Simulation summary

CuScTe2 (copper scandium telluride) in R3m by MACE-MPA-0 (machine-learned potential) → lowest optical phonon at the zone centre (negative if imaginary) 21.98 cm⁻¹
Rh3Sn intermetallic in I4/mmm by rSCAN → formation energy -0.28 eV/atom
CdScAsS in R3m by sX-LDA → theoretical smallest direct gap 2.250 eV
anti-K2NiF4-type Ca4As2O by evGW0@r²SCAN → theoretical smallest direct gap 2.855 eV
ordered Mg2Si0.5Ge0.5O4 in P3m1 by DFT (PBEsol) → formation energy -2.58 eV/atom
BaZnSi (barium zinc silicide) in P63/mmc by r2SCAN meta-GGA → lattice constant a 4.353 Å, lattice constant c 9.836 Å, density 4.750 g/cm³, mean distance to the nearest neighbour 2.847 Å [experimental value: a = 4.387, c = 9.683 Å (diffraction)]
RuNi2Al3 in P4/mmm by PET-OMat-S (machine-learned potential) → volume 12.6 Å³/atom
Al2 Ca1 O8 Si2 in P-3 by r2SCAN meta-GGA → theoretical band gap 5.69 eV
F2 In1 O6 Se2 Tl1 in Pm by r²SCAN+D3(BJ)-ATM → theoretical band gap 2.21 eV
ordered K0.5Rb0.5HI2 in I422 by DFT (PBEsol) → bulk modulus 10 GPa
As2 Ba2 Cd2 O1 in I4/mmm, on the lattice of Ba2Mg2As2O by HSE06 hybrid DFT → lowest optical phonon at the zone centre (negative if imaginary) 49.98 cm⁻¹
AlTiTa intermetallic in P4/nmm by SG4 → theoretical band gap 0.00 eV
Sr3Hg2Mg2P4 (strontium mercury magnesium phosphide) in P-3m1 by DFT (PBEsol) → elastic constant C33 76.44 GPa, elastic constant C44 34.56 GPa, Poisson's ratio (Hill average) 0.250, longitudinal speed of sound in a polycrystal 4.281 km/s, transverse speed of sound in a polycrystal 2.472 km/s, elastic Debye temperature 283.4 K
LiZnAs (lithium zinc arsenide) in P63mc by HSE06 hybrid DFT → theoretical smallest direct gap 1.390 eV [experimental value: LiZnAs (F-43m): band gap 1.5 eV (direct)]
NbV5In2 intermetallic in I4/mmm by r2SCAN meta-GGA → density of states within about 0.4 eV of the Fermi level 0.752 states/eV per atom, highest zone-centre vibration of the computed cell 293.4 cm⁻¹, energy of mixing from Nb3In and V3In in the P4/mmm structure 31.22 meV/atom
ZrPtZn intermetallic in Cmcm by r2SCAN meta-GGA → density 11.20 g/cm³, mean distance to the nearest neighbour 2.708 Å, lattice constant a 4.316 Å, lattice constant c 5.288 Å, mean distance from the Zr site to its 15 nearest neighbours 3.107 Å
Ag, +1.6% uniaxial strain along [111], other dimensions held by v2-sregTM → resistivity times mean free path, ρλ (in the basal plane) 8.616 10⁻¹⁶ Ω m², resistivity times mean free path, ρλ (along c) 8.728 10⁻¹⁶ Ω m²
MgAgI3 in R-3 by r²SCAN+D3(BJ) → formation energy -1.04 eV/atom
Ca1 N1 Nb1 O2 in P4mm by DFT-LDA → elastic Debye temperature 471.1 K
MnAl2Si in P63/mmc by HSE06 hybrid DFT → density of states within about 0.2 eV of the Fermi level 0.299 states/eV per atom, shear modulus (Hill average) 95.75 GPa, Young's modulus (Hill average) 239.3 GPa, elastic constant C11 324.6 GPa, elastic constant C12 148.1 GPa, elastic constant C13 60.71 GPa
CaZn3O4 (calcium zinc oxide) in R-3m by DFT (PBEsol) → formation energy -1.76 eV/atom
Y3ScAg4 intermetallic in Im-3m by DFT (PBEsol) → formation energy -0.32 eV/atom
Zn3Ga3SbAs2S3 in Cm by r²SCAN+D3(BJ)-ATM → volume 22.0 Å³/atom
Mo2PtAu in Cmmm, on the lattice of Nb2PtAu by HISS → theoretical band gap 0.00 eV
NaAgPtF6 (sodium silver platinum fluoride) in P312 by r²SCAN+D3(BJ)-ATM (remark: doubtful) → hole mass (harmonic mean over directions) 7.486 m_e
ordered Mg0.2Zn0.8S0.6Te0.4 in Imm2 by r2SCAN meta-GGA → static dielectric constant 9.2
YLaSi2 in Pmc21 by r2SCAN meta-GGA → density 4.933 g/cm³, mean distance to the nearest neighbour 2.777 Å, lattice constant a 3.931 Å, lattice constant b 5.913 Å, lattice constant c 8.225 Å, mean distance from the Y site to its 7 nearest neighbours 3.111 Å
Ba2AgAuSb2 (barium silver gold antimonide) in Pc by SevenNet-0 (machine-learned potential) → volume 32.7 Å³/atom
ZnAg intermetallic in R-3m, on the lattice of AuAg by BEEF-vdW → density of states within about 0.2 eV of the Fermi level 0.308 states/eV per atom, mean Fermi velocity 11.82 10⁵ m/s
Ba3Ga2O6 (barium gallium oxide) in I4/mmm, on the lattice of Sr3Ga2O6 by r2SCAN meta-GGA → theoretical band gap 1.93 eV
Sn2SeS3 in C2 by r2SCAN meta-GGA → volume 29.9 Å³/atom
ordered SrMg0.5Zn0.5 in R3m by HSE06 hybrid DFT → theoretical band gap 0.00 eV